First-principles data

B3 AlAs, -3% uniaxial strain parallel to [111] by PBE → low-frequency dielectric constant 11.4 [measured: unstrained AlAs (zincblende, F-43m): static permittivity 10.06]
Mg2ZnO3 (Immm, no. 71), (010) plane strained biaxially by -2.4% by PBEsol → low-frequency dielectric constant 13.8
beta-GaSe (P63/mmc, no. 194) by PBE+D3(BJ) (remark: doubtful) → low-frequency dielectric constant 10.1 [measured: static permittivity 10.6 (hexagonal, in the basal plane)]
ordered Ga0.5Al0.5N (R3m, no. 160) by PBEsol → low-frequency dielectric constant 9.3
ordered Sn0.5Si0.5O2 (I-4, no. 82) by PBEsol → low-frequency dielectric constant 5.0
GaBP2 (P-4m2, no. 115), in the unit cell of AlBP2 by PBE (remark: doubtful) → low-frequency dielectric constant 12.0
rock-salt NaBr by PBE → low-frequency dielectric constant 7.4 [measured: static permittivity 6.28 (tabulated)]
MgTiO3 (P4mm, no. 99) by AM05 → low-frequency dielectric constant 13.0 [measured: MgTiO3 (R-3): static permittivity 16 (microwave circulator material)]
SnGeC14 (P-4m2), -0.5% biaxial strain in the (001) plane by PBE → low-frequency dielectric constant 7.9
ilmenite-type MgGeO3 (R-3) by LDA → low-frequency dielectric constant 10.1 [measured: MgGeO3 (Pbca): static permittivity 6.8 (polycrystal, microwave dielectric measurement)]
sphalerite (ZnS), (111) plane strained biaxially by +2% by PBE → low-frequency dielectric constant 9.9 [measured: unstrained ZnS (F-43m): static permittivity 8.9 (300 K, oscillator fit to infrared reflectivity)]
AlBO3 (R-3c, no. 167), in the unit cell of GaBO3 by PBE → low-frequency dielectric constant 11.7
KBr (Pm-3m), at 2 GPa by PBEsol → low-frequency dielectric constant 6.7 [measured: KBr (phase not stated) at ambient pressure: static permittivity 4.9 (single crystal, 298 K, 1 kHz to 10 GHz)]
PbSiO4 (Cmmm, no. 65), in the unit cell of HfSiO4 by PBEsol (remark: doubtful) → low-frequency dielectric constant 17.6
polar orthorhombic ZrO2 by PBEsol → low-frequency dielectric constant 25.8 [measured: ZrO2 (phase not stated): static permittivity 25 (gate dielectric)]
ZrSiO4 (Cmmm, no. 65) by PBE → low-frequency dielectric constant 33.5 [measured: ZrSiO4 (phase not stated): static permittivity 12.6 (at 1 MHz)]